Computed values

When NdMnSi (Pmmn) is measured, the ordered moment is 2.97 μB (for Mn, 2 K, neutron powder diffraction). r2SCAN predicts that NdMnSi (space group P4/nmm) (remark: 4f moments left out) has a largest atomic moment of 3.74 μB, a magnetisation of 0.00 T, a size of the spin polarisation at Fermi level of 0.0 % and a lead of parallel spins over the best other order of -162 meV per magnetic atom. r2SCAN predicts that NaMn2GaO4 (space group I-42m) has a largest atomic moment of 3.94 μB, a magnetisation of 0.00 T and a lead of parallel spins over the best other order of -113 meV per magnetic atom. In experiments on Mn2BaO3 (Immm), the ordered moment is 4.7 μB (for Mn, roughly, at 3 K, by neutron diffraction, on a powder). r2SCAN gives Mn2BaO3 (space group Immm) a largest atomic moment of 3.91 μB, a magnetisation of 0.00 T and a lead of parallel spins over the best other order of -130 meV per magnetic atom. r2SCAN predicts that FeMn2NaO4 (space group I-42m) has a largest atomic moment of 3.85 μB, a magnetisation of 0.57 T and a lead of parallel spins over the best other order of -330.5 meV per magnetic atom. r2SCAN+U predicts that Mn4NCl5 (space group C2/c) has a largest atomic moment of 4.01 μB, a magnetisation of 0.00 T and a lead of parallel spins over the best other order of -98 meV per magnetic atom. r2SCAN predicts that ZnNiMn (space group I4mm) has a largest atomic moment of 3.73 μB, a magnetisation of 1.32 T, a size of the spin polarisation at Fermi level of 30 % and a lead of parallel spins over the best other order of 41 meV per magnetic atom. r2SCAN predicts that SnZnNiMn6 (space group P3m1) has a largest atomic moment of 3.84 μB and a lead of parallel spins over the best other order of -135 meV per magnetic atom. r2SCAN gives Mn7NiSn (space group P3m1) a largest atomic moment of 3.79 μB, a magnetisation of 0.00 T and a size of the spin polarisation at Fermi level of 0.0 %. PBE predicts that Cr3Fe2Sn3 (space group P63/mmc) has a largest atomic moment of 2.77 μB, a magnetisation of 0.00 T, a size of the spin polarisation at Fermi level of 0.0 % and a lead of parallel spins over the best other order of -272 meV per magnetic atom.